At the LAK level, zinc-blende ZnSe shows a formation enthalpy of -0.91 eV per atom. Measurements on ZnSe (F-43m) find a formation enthalpy of -163.2 kJ/mol, or -0.8457 eV/atom (298 K).

At the PBE level, In2Ni (space group I4/mcm) shows a calculated E$_{g}$ of 0.00 eV.

At the PBEsol level, L12 Ni$_{3}$Ge (space group Pm$\bar{3}$m, cubic) (at 4 gigapascals) (remark: doubtful) shows a DOS near E$_{F}$ (about ±0.2 eV) of 0.467 states/eV per atom.

At the PET-OMat-S (machine-learned potential) level, trigonal AuPd$_{2}$In (space group P3m1, trigonal) shows a lowest zone-center optical phonon frequency (negative if imaginary) of 49.33 cm^-1.

At the r2SCAN level, Y2C electride (space group R-3m) (remark: doubtful) shows a Drude ħω_p (c-axis component) of 1.388 eV.

According to PBEsol, rhombohedral ordered Sc$_{0.5}$In$_{0.5}$N (space group R3m, rhombohedral) ((0001) in-plane biaxial strain of +0.8%) has a Hill-averaged shear modulus G$_{H}$ of 46.58 GPa, a VRH Young's modulus of 125.4 GPa, an elastic stiffness constant C$_{11}$ of 223.4 GPa, an elastic stiffness constant C$_{12}$ of 106.9 GPa and an elastic stiffness constant C$_{13}$ of 85.76 GPa.

According to r2SCAN, cubic LiCu$_{2}$Si (space group Fm$\bar{3}$m, cubic) (remark: doubtful: it includes the strain energy of another functional's geometry) has a formation enthalpy of -0.21 eV per atom.

At the HSE06@PBE level, TlInS$_{2}$-III shows a calculated E$_{g}$^dir of 1.891 eV. In experiments on TlInS2 (layered, C2/c), the smallest direct gap is 2.58 eV (10 K, absorption and reflection spectroscopy).

At the LDA level, tetragonal HgAlGaS$_{4}$ (space group I$\bar{4}$, tetragonal) shows an elastic stiffness constant C$_{33}$ of 64.36 GPa, an elastic stiffness constant C$_{44}$ of 35.52 GPa, a highest Gamma-point phonon wavenumber of the calculated cell of 447.6 cm^-1, a ΔE$_{mix}$ vs. I$\bar{4}$ HgGa$_{2}$S$_{4}$ and I$\bar{4}$ HgAl$_{2}$S$_{4}$ of 0.499 meV per atom, an isotropic Poisson ratio (VRH) of 0.274 and a polycrystalline longitudinal sound velocity of 4.061 km s⁻¹.

At the PET-MAD-S 1.6 (machine-learned potential) level, antiperovskite Sc$_{3}$InN (space group Pm$\bar{3}$m, cubic) shows a formation enthalpy of -1.29 eV per atom.

At the PBEsol level, tetragonal PtS (space group P4$_{2}$/mmc, tetragonal) (uniaxial [001] strain of -0.75%) shows a lattice parameter along the a axis of 3.483 Å, a c lattice constant of 6.021 Å, a crystallographic density D$_{x}$ of 10.32 g/cc, an avg. NN distance r$_{NN}$ of 2.302 Å, a d$_{min}$(Pt–first shell) of 2.302 Å and a maximum distance from Pt to its first-shell neighbors of 2.302 Å. In experiments on unstrained PtS (P42/mmc), the density is 10.06 g/cm³. In experiments on unstrained PtS (tetragonal, P42/mmc), a = 3.47, c = 6.109 Å.

At the GW (G₀W₀@PBE) level, zinc-blende BP shows a calculated E$_{g}$ of 1.93 eV. Experiment gives it a band gap of 2.0 eV (adamantine, 300 K).

According to MS2, diamond-cubic Ge (space group Fd-3m) has a cell volume per atom of 22.8 Å³/atom. When Ge (Fd-3m) is measured, the volume is 22.63 Å³/atom (298 K, diffraction).

According to r2SCAN, tetragonal TiNbC$_{2}$ (space group P4/mmm, tetragonal) (superlattice period 1 + 1) has a phonon contribution to the basal-plane electrical resistivity at room temperature of 19.21 μΩ cm, a c-axis electron-phonon resistivity at room temperature of 17.20 μΩ cm, an e-ph coupling constant of 0.585 and an electron MFP at room temperature of 5.564 nm.

At the PET-MAD-S 1.6 (machine-learned potential) level, zinc-blende AlAs (space group F$\bar{4}$3m, cubic) shows a cell volume per atom of 22.9 Å³/atom. When it is measured, the volume is 22.67 Å³/atom (diffraction).

According to EAM (force field), hexagonal NiAl (space group P$\bar{6}$m2, hexagonal) (remark: doubtful: it relaxed to a cell whose proportions differ from the given one's by over 8%) has a cell volume per atom of 13.7 Å³/atom. In the lab, NiAl (Pm-3m) shows a volume of 11.96 Å³/atom (diffraction).